First-principles data

WTi2SiC4 (P3m1) / DFT (r2SCAN) / electronic density of states near the Fermi level (within about 0.2 eV) 0.302 states/eV per atom
post-perovskite Fe2O3 (Cmcm, no. 63), (010) plane strained biaxially by +2.4% / DFT (PBEsol) / electronic density of states near the Fermi level (within about 0.2 eV) 0.956 states/eV per atom / spin polarisation near the Fermi level -98.35 % / maximum spin magnetic moment on a single atom 3.728 μB [observed: unstrained Fe2O3 (α, corundum, R-3c): ordered moment = 5 μB (for Fe, approximate, neutron diffraction)]
intermetallic Zr3Fe2Cu (Cmmm, no. 65) / MS-B86bl / electronic density of states near the Fermi level (within about 0.2 eV) 0.598 states/eV per atom
CrPt4CoP (chromium platinum cobalt phosphide) (P4/mmm, no. 123), using the CrPt4PdP cell parameters / DFT (PBEsol) / magnetic moment per atom 0.58 Bohr magnetons per atom
TlTaF8 (thallium tantalum fluoride) (Amm2, no. 38) / DFT (PBEsol) / calculated min. direct gap 2.034 eV
intermetallic TaCo2 (Fd-3m, no. 227) / PBEsol+DMFT / maximum dynamically screened moment of a d shell in the paramagnetic state 0.236 μB / max. d-shell μ_inst 1.479 μB / quasiparticle mass renormalization 1.363
Re2S2TeSe (Imm2, no. 44) / hybrid DFT (HSE06) (remark: doubtful) / calculated bandgap energy 0.35 eV
Ba2HFBr2 (P-4m2) / DFT (LDA) / hole effective mass (harmonic mean over directions) 1.815 mₑ
CdZnTe2 (cadmium zinc telluride) (Pna2_1, no. 33) / PBE0 / calculated bandgap energy 2.44 eV
C4H4N8 (P21/c) / r2SCAN+D3(BJ) / calculated bandgap energy 2.44 eV
Fe3Tl2B2 (iron thallium boride) (Cmmm, no. 65) / MACE-MPA-0 (machine-learned potential) / E_f 0.24 eV atom⁻¹
In4Al3N2P5 (R3m) / PET-OMat-S (machine-learned potential) (remark: without LO-TO splitting) / top zone-centre optical mode 687 cm-1
ferroelectric LiTaO3 / QSGW / calculated min. direct gap 6.574 eV [observed: smallest direct gap = 4.9 eV (298 K)]
intermetallic Mn2GaAl (P4/mmm, no. 123) / optB86b-vdW / electronic density of states near the Fermi level (within about 0.2 eV) 0.845 states/eV per atom / mean Fermi velocity ⟨vF⟩ 2.387 10⁵ m/s / spin polarisation near the Fermi level -70.00 % / maximum spin magnetic moment on a single atom 1.827 μB
Ra2LaOsO6 (radium lanthanum osmium oxide) (Fm-3m, no. 225) / MS1 / maximum spin magnetic moment on a single atom 2.099 μB / median of the energy distribution of optical transitions 7.382 eV
SrMoS3 (Pm-3m), at 6 GPa / BEEF-vdW / electronic density of states near the Fermi level (within about 0.2 eV) 0.507 states/eV per atom
CuClI (P-1, no. 2), ordered, space group P-1, 54% unlike pairs / DFT (PBEsol) / calculated bandgap energy 0.00 eV
Fr2Ni2Br3Cl3 (R-3m, no. 166) / hybrid DFT (HSE06) / calculated bandgap energy 2.02 eV
Cr (Im-3m), +6.75% shear strain between [001] and [110] / PBEsol+DMFT / calculated bandgap energy 0.00 eV [observed: unstrained Cr (Im-3m): band gap = 0 eV (a metal, no gap)]
Bi2Sb2Se3Te3 (P2/m, no. 10) / HLE16 / hole effective mass (harmonic mean over directions) 0.173 mₑ
ZrTiNi2Au2Al2 (P3m1, no. 156) / DFT (r2SCAN) / electronic density of states near the Fermi level (within about 0.2 eV) 0.483 states/eV per atom
Mo2IrCo5 (Amm2), +1.5% shear strain between [010] and [100] / PBEsol+DMFT / maximum dynamically screened moment of a d shell in the paramagnetic state 0.373 μB / max. d-shell μ_inst 1.772 μB / quasiparticle mass renormalization 1.559
Li2CdGeS3Te (Cm, no. 8) / DFT (r2SCAN) / volume per atom 23.3 Å^3/atom
C9H7N5 (P-1, no. 2), at a pressure of 4.5 GPa / DFT (LDA) / effective mass of electrons 3.07 mₑ